Br₂I₄NaU (C2, #5) was studied in r2SCAN+U, where its highest spin moment in any atom-centred sphere equals 1.42 Bohr magnetons.

technetium tribromide (Pmmn, #59) was studied in r2SCAN+rVV10, where its highest spin moment in any atom-centred sphere equals 1.01 Bohr magnetons and its energy difference E_non-AM − EAM between the most stable non-altermagnetic and altermagnetic orders equals -38 meV per magnetic atom.

α-iron oxyhydroxide was studied in r2SCAN+U, where its highest spin moment in any atom-centred sphere equals 3.92 Bohr magnetons and its energy difference E_non-AM − EAM between the most stable non-altermagnetic and altermagnetic orders equals -13 meV per magnetic atom. When it is measured, the ordered moment is 3.64 μB (for Fe, 64.8 K, neutron powder diffraction).

Within r2SCAN, stannite copper cobalt tin sulfide is found to have a highest spin moment in any atom-centred sphere of 2.25 Bohr magnetons.

Within r2SCAN, Cu₂FeS₈Zr₃ (R3̄m, #166) is found to have a highest spin moment in any atom-centred sphere of 3.47 Bohr magnetons.

Within r2SCAN, AuRh₂V₂ (P4/mbm, #127) is found to have a highest spin moment in any atom-centred sphere of 0.96 Bohr magnetons and an energy difference E_non-AM − EAM between the most stable non-altermagnetic and altermagnetic orders of -9.3 meV per magnetic atom.

barium plutonate (Pm3̄m, #221) was studied in r2SCAN+U, where its highest spin moment in any atom-centred sphere equals 3.55 Bohr magnetons.

Within r2SCAN, C₂FeGd (Amm2, #38) is found to have a highest spin moment in any atom-centred sphere of 6.96 Bohr magnetons.